Computed values

Formula; Space group; System; measured; Theory; Remark; Result
Rb₂GeH₅F; I4mm; on the lattice of Rb2SiH5F; -; DFT-PBEsol; -; K0 20 GPa
orthorhombic beryllium silicon nitride; Pna2₁; -1.5% biaxial strain in the (001) plane; -; DFT-PBEsol; -; "hole effective mass (harmonic mean over directions) 0.936 m₀; strain energy 7.232 meV per atom; mean in-plane normal stress in the tension-positive convention -9.308 GPa"
beta-molybdenum digermanide; I4/mmm; -; MoGe2 (phase not stated): band gap = 0 eV (metallic, no gap); GW (G0W0@PBEsol); -; calculated band gap Eg 0.0 eV
Pb₃SeO₆; R3̄; on the lattice of Ba3SeO6; -; DFT-PBEsol; -; electron effective mass 0.45 m₀
Lu₆Bi₂O; Fm3̄m; -; -; DFT-PBEsol; -; heat of formation -0.8 eV per atom
Sr₂Pt₃LiSb₄; P4̄m2; -; -; DFT-PBEsol; without LO-TO splitting; ω_max(Γ) 367 1/cm
Mg₂Sc₂Li; I4/mmm; -; -; LAK; doubtful: the average over energy may be far from the value at the Fermi level itself, and can even change the other way; near-Fermi-level density of states (DOS, window half-width ≈ 0.2 eV) 0.783 states/eV per atom
Re3Ge; Pm-3n; -; -; rev-vdW-DF2; -; volume per atom 15 Å^3/atom
Na₂BaMnP₂O₈; P3̄m1; -; -; HLE16; -; maximum site-projected spin moment 4.700 μB
Ti2Au2C; R-3m; -; -; vdW-DF3-opt2; -; volume per atom 15 Å^3/atom
BaPbCl₄; P4/mmm; -; -; GAM; -; calculated band gap Eg 3.4 eV
Bi₂Pb₂O₇; Fd3̄m; -; -; TM; -; heat of formation -1.2 eV per atom
oxyvanite (trivanadium pentoxide); -; at 7.5 GPa; V3O5 (C2/c) at ambient pressure: volume = 10.17 Å³/atom (diffraction); DFT-PBEsol; -; volume per atom 10 Å^3/atom
Ru₃Al₄; R3̄m; -; -; DFT-r2SCAN; -; volume per atom 15 Å^3/atom
CaPb₂Te₃; Immm; +0.5% uniaxial strain along [010]; -; DFT-PBEsol; -; "hole effective mass (harmonic mean over directions) 0.149 m₀; strain energy 0.249 meV per atom; axial stress under uniaxial loading (tensile positive) 0.557 GPa"
Sc₄GaC₂Sb; P6̄m2; -; -; r2SCAN+rVV10; -; calculated band gap Eg 0.0 eV
Fr₂KAlCl₆; Fm3̄m; -; -; TPSSh; -; calculated band gap Eg 5.8 eV
C10H8N2; P21/c; at 3 GPa; -; HSE06+D3; -; "calculated minimum vertical band gap 3.915 eV; hole effective mass (harmonic mean over directions) 2.509 m₀"
PtPd3Ge2; P-6m2; -; -; DFT-PBEsol; -; heat of formation -0.4 eV per atom
KU₂S₆; Immm; -; -; DFT-r2SCAN; doubtful: this method may have relaxed the cell to another structure than the given one; net magnetic moment μ 0.6 Bohr magnetons per atom
VMnFeGa; P4̄3m; -; -; MACE-MPA-0 (machine-learned potential); -; heat of formation -0.3 eV per atom
MoSe₂ (molybdenum diselenide); P6̄m2; -; -; MACE-MPA-0+D3(BJ) (machine-learned potential); -; volume per atom 21 Å^3/atom
BeCl₂ (beryllium chloride); Ibam; on the lattice of BeBr2; -; rev-vdW-DF2; -; electron effective mass 0.47 m₀
WCrO₆; -; two-dimensional crystal, on the lattice of WMoO6; -; LDA+U; doubtful; EA 8.3 eV
AuZrPO₅; C2/c; on the lattice of AgZrPO5; -; DFT-PBEsol; -; electron effective mass 0.68 m₀
As2Se3; C2/m; -2% uniaxial strain along [010]; unstrained As2Se3 (phase not stated): smallest direct gap = 2.0 eV (single crystal, 300 K, optical absorption); vdW-DF2; -; calculated minimum vertical band gap 0.749 eV
NaLuTe₂; P6̄m2; -; -; PBEsol+D3; -; calculated band gap Eg 0.0 eV
rutile magnesium fluoride; P4₂/mnm; -; a = 4.625, c = 3.052 Å (diffraction), density = 3.177 g/cm³ (sellaite, X-ray); DFT-r2SCAN; -; "lattice constant a 4.605 Å; lattice parameter c 3.035 Å; mass density 3.215 g cm⁻³; mean nearest-neighbour (NN) spacing 1.972 Å; shortest Mg–neighbor distance in the first coordination shell 1.972 Å; largest Mg–ligand distance in the first coordination shell 1.988 Å"
CoNi5; P4/mmm; +1.5% biaxial strain in the (001) plane; -; HSE03; -; net magnetic moment μ 1.0 Bohr magnetons per atom
LuPO₄ (lutetium orthophosphate); P4/nbm; -; LuPO4 (I41/amd): optical gap = 8.6 eV (host exciton creation energy); DFT-r2SCAN; -; calculated band gap Eg 5.0 eV
ZrNiRh₂; Pmmm; -; -; PBEsol+DMFT; -; "largest paramagnetic-state d-shell local moment at long times 0.213 μB; max. instantaneous d moment 1.217 μB; m*/m_band 1.398"
Pu₄BiP₃; Pm3̄m; -; -; DFT-PBEsol; -; volume per atom 24 Å^3/atom